Formula	Space group	Case	Functional	Result	expt.
tetragonal ZnInGaSe4	I-4, tetragonal	-	r2SCANh	computed band gap 2.27 eV	-
hexagonal CaHSBr	P63mc, hexagonal	-	G0W0 with the Bethe-Salpeter equation (from r2SCAN)	computed optical gap by G0W0 and the Bethe-Salpeter equation 5.74 eV; energy of the lowest direct exciton by G0W0 and the Bethe-Salpeter equation 5.74 eV; computed binding energy of the exciton that the optical gap counts 1.02 eV	-
monoclinic Sc2ThS4	C2/m, monoclinic	-	r2SCAN	bulk modulus 73 GPa	-
orthorhombic CsMnScTe3	Cmcm, orthorhombic	-	r2SCAN+rVV10	density 5.03 g/cm³; cohesive energy 3.88 eV/atom	-
RbNa2Bi	Fm-3m	-	r2SCAN	magnetic moment 0.00 μB/atom	-
hexagonal EuNi2Ir3	P6/mmm, hexagonal	-	r2SCAN	magnetic moment 1.01 μB/atom	-
LiSrF3	Pm-3m	-	r2SCAN	computed least direct gap 8.11 eV	-
monoclinic Gd2Ir11B7	Pm, monoclinic	-	r2SCAN	magnetic moment 0.71 μB/atom	-
rhombohedral Li2(HF2)F	R-3m, rhombohedral	-	PBE	computed band gap 8.00 eV	-
monoclinic CaPbLu2O5	P21/m, monoclinic	-	r2SCAN	computed band gap 3.42 eV	-
cubic Cs2ThBr6	Fm-3m, cubic	compare: mixture	PBE	volume in PBE 43.14 Å³ per atom; formation energy in PBE -1.866 eV per atom	-
α-BaZn2As2	Pnma, orthorhombic	-	r2SCAN+rVV10	computed band gap 0.47 eV	BaZn2As2 (tetragonal ThCr2Si2-type (beta), I4/mmm): band gap = 0.23 eV (ceramic, four-probe dc conductivity)
orthorhombic ScNiGa	Pnma, orthorhombic	-	r2SCAN	magnetic moment 0.00 μB/atom	-
orthorhombic Li3Ag2F12	Cmm2, orthorhombic	-	r2SCAN	magnetic moment 0.00 μB/atom	-
SmMoO4	C2/c	-	r2SCAN+U	density 6.92 g/cm³	-
orthorhombic NaNO3	Pnma, orthorhombic	-	r2SCAN+rVV10	density 2.45 g/cm³; cohesive energy 3.92 eV/atom	NaNO3 (G0_1 type, R-3c): density = 2.257 g/cm³; NaNO3 (R-3c): cohesive energy = 1795.4 kJ/mol (enthalpy of atomisation at 298.15 K)
BaHg(CO3)2	R-3	-	HSE06	computed band gap 3.84 eV	-
orthorhombic CaAgSb	Pnma, orthorhombic	-	r2SCAN+rVV10	density 6.08 g/cm³; energy above competing phases 8 meV/atom; cohesive energy 3.52 eV/atom	-
Mg2PdSb	Fm-3m	-	r2SCAN+rVV10	width of the middle 80% of the filled Pd d states 2.41 eV	-
Ba2BiSbO6	C2/m	-	DD-r2SCANH with spin-orbit coupling	excess of the least direct gap over the band gap by DD-r2SCANH 1.15 eV	-
orthorhombic CuNi2O3	Immm, orthorhombic	-	r2SCAN+U	magnetic moment 0.00 μB/atom	-
hexagonal CsCdAs	P63/mmc, hexagonal	-	HSE06 with spin-orbit coupling	excess of the least direct gap over the band gap by HSE06 with spin-orbit coupling 0.00 eV; narrowing of HSE06's band gap by spin-orbit coupling 0.11 eV	-
monoclinic Lu2ZnPtO6	P21/c, monoclinic	-	r2SCAN	bulk modulus 185 GPa	-
cubic ScPtZn2	Fm-3m, cubic	-	r2SCAN	computed band gap 0.00 eV	-